Cu8 Fe2 O21 P4 (space group C2/m) / r²SCAN+U / bulk modulus 114 GPa
Hg2BeTe3 (space group Cmc21) / Boltzmann equation in r²SCAN / share of the lattice thermal conductivity that is tunnelling between modes at 300 K by the Boltzmann equation in r2SCAN 10.95 % / ratio of the lattice thermal conductivity in r2SCAN at 300 K in the best direction to that in the worst 1.3 / lattice thermal conductivity in r2SCAN at 300 K in the worst direction 0.64 W/(m K) / mean width of the phonons, as a share of their frequency, in r2SCAN at 300 K 4.7 % / mean lattice thermal conductivity at 300 K by the Boltzmann equation in r2SCAN 0.74 W/(m K)
La1 Sc1 Zn4 (space group P6/mmm) / r²SCAN / shear modulus 45 GPa / Young's modulus 112 GPa
2H-zinc selenide / DD-RSH-CAM with spin-orbit coupling / calculated excess of the least direct gap over the band gap by DD-RSH-CAM 0.00 eV
Ni3 Ru1 Si2 (space group Pmc2_1) / r²SCAN / formation energy -0.53 eV/atom
Cd3 O4 Zn1 (space group Pmn2_1) / HSE06 / volume 15.1 Å³/atom
bismuth germanate (Bi4Ge3O12) (space group I-43d) / r²SCAN / volume 15.4 Å³/atom; vs experiment: volume 15.22 Å³/atom (diffraction)
Ga3 Sr5 (space group I4/mcm) / r²SCAN / volume 35.4 Å³/atom